When F on Te's site in Sc2GeTe4 [C2/m] (site 4i at 0.12 0 0.46, in the growth that favours it most) is calculated with r²SCAN+rVV10 with HSE06 band edges, the formation energy with Fermi level in mid gap is 1.38 eV.

In experiments on BaYMn2O5 (P4/nmm), the volume is 13.08 Å³/atom (diffraction). When BaYMn2O5 [P4/mmm] is calculated with r²SCAN+U, the volume is 13 Å³/atom.

We ran r²SCAN+rVV10 with HSE06 band edges on Se on P's site in AgIn2PSe2 [I-4m2] (in the growth that favours it most) and found that its formation energy with Fermi level at valence band top (charge +1) is -0.44 eV and its formation energy with Fermi level at valence band top (charge 0) is 0.41 eV.

We ran r²SCAN on a (10-1)-oriented surface of Ca2AlTaO6 [P21/c] (a half layer of O termination above a half layer of O, O, Ca2AlTa, O and 2 O) and found that its surface energy is 1.6 J/m2.